Crystal	Symmetry	System	Functional	Result	experimental value
cubic MoO3	-	-	r2SCAN	V/N 13.6 Å³ per atom	MoO3 (Pnma): volume = 12.68 Å³/atom (293 K, diffraction)
As3B4Sb	No. 215	-	HSE06@PBE	computed bandgap energy 1.63 eV	-
Cu2O3Sr	No. 65	-3.6% (010) biaxial strain, out-of-plane dimension fixed	r2SCAN	average nearest-neighbor distance ⟨dNN⟩ 2.004 Å; smallest first-neighbour distance of strontium 2.542 Å; first-shell Sr bond distance (max.) 2.591 Å	-
wurtzite AlAs	P63mc	-	WC	V/N 22.9 Å³ per atom	AlAs (F-43m): volume = 22.67 Å³/atom (diffraction)